- Al5CoIr4 (space group #123): r2SCAN volume per atom 13.0 Å³ per atom
- SrZrO3 (space group Pnma): PET-MAD-S 1.6 (machine-learned potential) volume per atom 13.9 Å³ per atom [measured: volume = 13.79 Å³/atom (diffraction)]
- HgPdCs2Cl6 (space group #139): PBEsol volume per atom 28.8 Å³ per atom [measured: volume = 30.03 Å³/atom (diffraction)]
- Sr4SeSI4 (space group #12): r2SCAN+D3(BJ) volume per atom 38.0 Å³ per atom
- PtNi2Zr5 (space group #115): SevenNet-0 (machine-learned potential) volume per atom 18.3 Å³ per atom
- Al2In2PAs3 (space group #115): r2SCAN volume per atom 24.9 Å³ per atom
- AlMo (space group #227): EAM (force field) volume per atom 17.1 Å³ per atom
- GaZrSe (space group #129): r2SCAN volume per atom 19.4 Å³ per atom
- Co5NiPt4 (space group #65): PBEsol volume per atom 12.5 Å³ per atom
- AlCoTa (space group #189): r2SCAN volume per atom 14.0 Å³ per atom
- MoLaO4 (space group #141): MACE-MPA-0 (machine-learned potential) volume per atom 16.9 Å³ per atom
- PdGeS2Se (space group #12): vdW-DF-cx volume per atom 21.8 Å³ per atom
- HfTaCN (space group R-3m): r2SCAN volume per atom 11.4 Å³ per atom
- NiPtPdCo6 (space group #8): PBEsol volume per atom 11.5 Å³ per atom
- Ga2Se3 (space group I41md): HSE06 volume per atom 28.4 Å³ per atom [measured: Ga2Se3 (Cc): volume = 24.56 Å³/atom (diffraction)]
- SrSbS2I (space group #11): SevenNet-0 (machine-learned potential) volume per atom 35.2 Å³ per atom
- TiHf3S4Se4 (space group #8): r2SCAN+D3(BJ) volume per atom 23.1 Å³ per atom
- AgKC2 (space group #131): r2SCAN volume per atom 24.7 Å³ per atom
- Zr3Mg (space group #69): SevenNet-0 (machine-learned potential) volume per atom 22.6 Å³ per atom
- Hg2ZnMgSeTe3 (space group #25): PBEsol volume per atom 30.9 Å³ per atom
- Tl3Cs2Cl5 (space group #12): r2SCAN volume per atom 37.2 Å³ per atom
- MgCd3Zn2Te2Se4 (space group Cm): HSE06 volume per atom 28.6 Å³ per atom
- GaIn5As2Sb4 (space group #5): r2SCAN volume per atom 31.8 Å³ per atom
- CsK2HSe2O8 (space group Cm): MACE-MPA-0 (machine-learned potential) volume per atom 18.4 Å³ per atom
- Ni2CoAl12 (space group #12): r2SCAN volume per atom 15.0 Å³ per atom
- SrCuNiF6 (space group C2): r2SCAN+rVV10 volume per atom 13.7 Å³ per atom
- Ga6Au6Ni2Co (space group #146): r2SCAN volume per atom 16.6 Å³ per atom
- Zn2Mg2SiGeO8 (space group #8): rigid-ion Morse (force field) volume per atom 11.7 Å³ per atom
- ULa3As4 (space group #221): r2SCAN volume per atom 28.9 Å³ per atom
- ZnNb4Ti4 (space group #139): r2SCAN+rVV10 volume per atom 16.8 Å³ per atom
- Al3PtW2 (space group #166): PBEsol volume per atom 14.5 Å³ per atom
- Pt2Zr2TeS2Se5 (space group #6): r2SCAN+rVV10 volume per atom 23.2 Å³ per atom